Calculated properties

formula  symmetry  case  functional  volume [Å³ per atom]  experiment
Cd6AuTi  P4/nmm, No. 129  -  r²SCAN+rVV10  20  -
BaRa5  Cmmm, No. 65  -  r²SCAN  71  -
Ag2CsHS2  P3m1, No. 156  -  r²SCAN  24  -
SnTiTe  P4/nmm, No. 129  -  PBEsol  22  -
Bi2Ge2S5  P-3m1  -  optB86b-vdW  23  -
GeSiS4  I-4  -  r²SCAN+D4  23  -
LiNH2 (lithium amide)  P2/c, No. 13  -  r²SCAN+rVV10  8  LiNH2 (I-4): volume = 8.15 Å³/atom (diffraction)
TlSnCl3  R3c  -  r²SCAN  35  -
Re2WRb4O12  P-3, No. 147  -  r²SCAN  20  -
Na4Te3  R-3m, No. 166  -  r²SCAN+rVV10  32  -
Mg3Sb  P-3m1  no spin  r²SCAN  25  -
MgGeI4  P2/m, No. 10  -  r²SCAN+rVV10  35  -